WSeTe, nanosheet | PBE (remark: doubtful) | electron affinity (EA) 3.9 eV
Sr2CuO3 (distrontium cuprate) [Immm, #71], neutral Sr-on-Cu antisite, 30 atoms per supercell | PBE | mean radial displacement of the defect's first coordination shell (positive outward) 0.195 Å | largest displacement of a host atom 0.254 Å
Cd2HgS2Te [P3m1, #156] | r2SCAN | volume per atom 29 Å^3/atom
HfSnO4 [P21/m], (001) surface, 13.6 Å film | LDA (remark: doubtful: it includes the strain energy of another functional's geometry) | surface formation energy 1.5 J m⁻²
(010)-oriented WPSb surface [Cmc21, #36], 18.1 Å slab | PBEsol | surface formation energy 1.2 J m⁻²
alpha-ZrSi [Pnma], (010) surface, 3.8 Å film | PET-OMat-S (machine-learned potential) | surface formation energy 1.8 J m⁻²
(010)-oriented Nb2AsP surface [Imm2, #44], 5.2 Å slab | LDA (remark: doubtful: it includes the strain energy of another functional's geometry) | surface formation energy 2.9 J m⁻²
intermetallic ZrVNi4 [C2/m, #12] | PET-OMat-S (machine-learned potential) | volume per atom 13 Å^3/atom
yttrium scandium indium nitride (YSc2InN4) [I-4m2, #119] | PET-OMat-S (machine-learned potential) | volume per atom 13 Å^3/atom
In4AsP3 [P-43m], neutral As vacancy, 32-atom cell, from the pure elements | PBE | energy of formation 2.6 eV
Zn2SiO4 [I-42d] | PBEsol | volume per atom 11 Å^3/atom; vs experimental value: Zn2SiO4 (R-3): volume 12.52 Å³/atom (diffraction)
Cd4S2SeTe [Pm, #6] | mBJ | hole effective mass (harmonic mean over directions) 0.459 m₀
Hf4SeS3Te4, nanosheet | HSE06 | calculated band gap 0.3 eV
(100)-oriented BaCuSbF surface [P4/nmm, #129], 4.5 Å slab | PBE | DOS within ~0.2 eV of E_F 0.353 states/eV per atom
VInB2O6 [R-3], Ti substituting for V, 1 in 4 | PBE | lattice parameter a 4.783 Å | lattice parameter c 15.26 Å | doped-site bond distance d_avg, averaged over the 6 nearest neighbours 2.023 Å | volumetric strain based on volume per atom 0.602 %
V2MoO8 [P2] | r2SCAN | lattice parameter a 3.655 Å | b 4.073 Å | lattice parameter c 9.778 Å | crystal density 3.783 g cm⁻³ | average nearest-neighbor distance 1.729 Å | mean interatomic distance between molybdenum and its 5 nearest neighbouring atoms 1.848 Å